Computed values

| Formula | Space group | Case | Theory | Remark | Result | experimental value |
|---|---|---|---|---|---|---|
| trigonal CsNa2Sc2TiSe6 | #164 | - | r²SCAN | the magnetic order is undecided | largest atomic magnetic moment 0.88 μ_B; saturation magnetization 0.04 T; absolute spin polarisation at the Fermi level 100 %; magnetic energy difference ΔE = E_other − E_FM (lowest-energy other order) 0.0 meV per magnetic atom | - |
| AlTiTaN4 | I-4m2 | - | r²SCAN | - | theoretical density 7.07 g/cm^3; cohesive energy E_c 6.24 eV per atom; N(E_F) 0.136 per eV per atom | - |
| monoclinic FeV(BO3)2 | #13 | - | r2SCAN+U | - | theoretical density 4.14 g/cm^3; energy above the convex hull of competing phases 1 meV per atom | - |
| tetragonal YCr2Si2 | #139 | j: 0.5, double counting: fixed, bands: pbesol, kelvin: 600 | PBEsol+DMFT at 600 K with J = 0.5 eV and a fixed double counting | - | magnetic-ion character at the poorer band edge in DMFT, set to 0 if gapless or if a wide band determines the gap 0.00 % | - |
| hexagonal Mn2VTe5 | #187 | - | r2SCAN+rVV10 | - | average volume per atom 26.2 Å3/atom | - |
| triclinic Sc7Zr2S11 | #2 | - | r2SCAN+rVV10 | - | theoretical density 3.71 g/cm^3; energy above the convex hull of competing phases 36 meV per atom; cohesive energy E_c 5.90 eV per atom; N(E_F) 0.25 per eV per atom | - |
| trigonal AuCr2SbO4 | #143 | - | r2SCAN+U+rVV10 | - | largest atomic magnetic moment 2.42 μ_B; saturation magnetization 0.00 T; absolute spin polarisation at the Fermi level 3 %; magnetic energy difference ΔE = E_other − E_FM (lowest-energy other order) -59 meV per magnetic atom | - |
| cubic Ti3MnZn2N | #227 | - | GGA-PBEsol | - | bulk modulus B 155 GPa | - |
| trigonal Ta2MnIr3GaGe2 | #156 | - | r²SCAN | - | heat of formation -0.53 eV per atom | - |
| Zr2Re3Zn | P63/mmc | - | r²SCAN | - | G 86.3 GPa; E 229 GPa | - |
| tetragonal LiScCo2Pd2Sn2 | #99 | (112)-oriented surface | r²SCAN | - | E_surf 1.28 J/m2 | - |
| monoclinic ScSbSe2 | #11 | - | r2SCAN+rVV10 | - | theoretical density 4.83 g/cm^3; energy above the convex hull of competing phases 58 meV per atom; cohesive energy E_c 4.34 eV per atom | - |
| rhombohedral palladium tetrafluoride | #148 | - | r²SCAN | - | average volume per atom 12.9 Å3/atom | PdF4 (Fdd2): volume 12.57 Å³/atom (diffraction) |
| tetragonal HfInGa2 | #119 | - | r²SCAN | - | heat of formation -0.34 eV per atom | - |
| rhombohedral Sc3WO6 | #148 | - | r2SCAN+U | - | average volume per atom 11.8 Å3/atom | - |
| tetragonal Cu2MnCl4 | #121 | - | HSE06 | - | average volume per atom 23.8 Å3/atom | - |
| tetragonal Co2PdAl4 | #139 | - | r²SCAN | - | theoretical density 5.65 g/cm^3; energy above the convex hull of competing phases 127 meV per atom; cohesive energy E_c 4.47 eV per atom; N(E_F) 0.37 per eV per atom | - |
| orthorhombic SrCd2O3 | #63 | - | r²SCAN | - | calculated VBM–CBM gap 1.08 eV | - |
| rhombohedral Fe2WO6 | #160 | - | r²SCAN | - | net magnetization μ₀M with unconstrained spin directions 0.00 T; stabilization energy of the lowest collinear or noncollinear state relative to the ferromagnet 289 meV per magnetic atom | - |
| tetragonal Sc2Rh | #139 | - | r²SCAN | - | magnetization M 0.37 μ_B/atom | - |
| tetragonal BeZnGe2Sb4 | #121 | - | r²SCAN | - | heat of formation -0.01 eV per atom | - |
| triclinic Li3WO4(OH) | #2 | (10-1)-oriented surface | r²SCAN | - | E_surf 0.54 J/m2 | - |
| MgSe | P42/mnm | - | r²SCAN | - | theoretical density 3.13 g/cm^3; energy above the convex hull of competing phases 30 meV per atom; cohesive energy E_c 3.56 eV per atom | MgSe (phase not stated): cohesive energy 662 kJ/mol (heats of formation); MgSe (rock salt, Fm-3m): density 4.2 g/cm³ |
| 413 MAX phase AlTi4N3 | - | - | r²SCAN | - | theoretical density 4.81 g/cm^3; energy above the convex hull of competing phases -23 meV per atom; cohesive energy E_c 6.23 eV per atom; N(E_F) 0.15 per eV per atom | density 4.6 g/cm³ (polycrystal, under 1 vol% TiN) |